DFT results

Q: What does optPBE-vdW give for Ru<sub>4</sub>NbHfTi<sub>2</sub> [#123]?
A: The ΔE<sub>f</sub> is -0.6 eV atom⁻¹.

Q: What does SevenNet-l3i5 (machine-learned potential) give for Dy<sub>2</sub>AsO<sub>2</sub> [#139]?
A: The shear modulus (VRH average) is 27.64 GPa, the VRH-averaged elastic modulus E is 73.25 GPa, the stiffness matrix element C11 is 150.1 GPa, the stiffness matrix element C12 is 86.00 GPa, the stiffness matrix element C13 is 15.67 GPa and the stiffness matrix element C33 is 118.9 GPa.

Task: estimate the r²SCAN result for ordered RuGe<sub>0.25</sub>Si<sub>0.75</sub> [#146] (under an applied pressure of 4 GPa) (remark: without LO-TO splitting).
Answer: maximum zone-center phonon frequency (no LO-TO splitting) 445 cm⁻¹

Task: estimate the r²SCAN result for SiO<sub>2</sub> [#72].
Answer: calculated E<sub>g</sub>^dir 6.633 eV
Experiment gives SiO2 (P42/mnm) an optical gap of 8.75 eV (single crystal, 290 K, optical absorption threshold).

Q: What does PET-OMat-S (machine-learned potential) give for Hg<sub>2</sub>Mg<sub>2</sub>S<sub>3</sub>Te [#65]?
A: The volume is 22 Å³/atom.

Task: estimate the LDA (VWN) result for InZn<sub>3</sub>LaEu [#156].
Answer: mean density of states in a window of roughly ±0.2 eV centred on E<sub>F</sub> 1.177 states/eV per atom, electron spin polarization in an energy window around E<sub>F</sub> 27.60 % and highest spin moment of any atom 6.697 μ_B

Q: What does rVV10 give for Ag<sub>3</sub>CuBr<sub>4</sub>Cl<sub>4</sub> [#12]?
A: The electron spin polarization in an energy window around E<sub>F</sub> is 4.87 % and the ω<sub>max</sub>(Γ) of the simulation cell is 275.2 cm⁻¹.

Task: estimate the r²SCAN result for Y<sub>2</sub>S<sub>2</sub>Se [#71] (shear strain of +4.5% between the [010] and [100] directions) (remark: without LO-TO splitting).
Answer: maximum zone-center phonon frequency (no LO-TO splitting) 309 cm⁻¹